{"formula": "KGaPo2", "sg": "I4/mcm, no. 140", "case": "Pb on the Ga site (PbGa), 1 in every 8 substituted", "xc": "PBEsol", "remark": "doubtful", "net spin magnetization integrated over the cell [μB]": 0.390, "largest atomic spin magnetic moment [μB]": 0.028}
{"formula": "cotunnite-type MnF2", "sg": "Pnma", "xc": "HSE06", "remark": "not the ground state", "atomic volume [A^3/atom]": 11.3, "experiment": "MnF2 (P42/mnm): volume = 13.11 Å³/atom (diffraction)"}
{"formula": "(1 0 0) FeIr2Rh surface", "sg": "I-4m2, no. 119", "case": "5.6 Å slab", "xc": "optB88-vdW", "magnetic moment per atom [Bohr magnetons per atom]": 0.85}
{"formula": "Mo4S2Te3Se3", "sg": "Pm", "xc": "SCAN+rVV10", "atomic volume [A^3/atom]": 21.6}
{"formula": "Ta2NbMo2S10", "sg": "P1, no. 1", "xc": "rVV10", "N(E) within ~0.4 eV of EF [states/eV per atom]": 0.451}
{"formula": "MnPdP", "sg": "P4/nmm", "case": "(100) surface, 5.4 Å film", "xc": "HSE12s", "remark": "doubtful: it includes the strain energy of another functional's geometry", "surface energy per unit area [J/m2]": -0.03}
{"formula": "Ag2ZnSiO4", "sg": "Pc, no. 7", "case": "Hg on the Zn site (HgZn), 1 in every 4 substituted", "xc": "r²SCANh", "calculated largest energy gap near the Fermi level [eV]": 1.571, "calculated ε(lowest unoccupied) − ε(highest occupied) [eV]": 1.571}
{"formula": "TiCo3", "sg": "R-3m", "case": "(0001) surface, 6.1 Å film", "xc": "PET-OMat-S (machine-learned potential)", "surface energy per unit area [J/m2]": 2.22}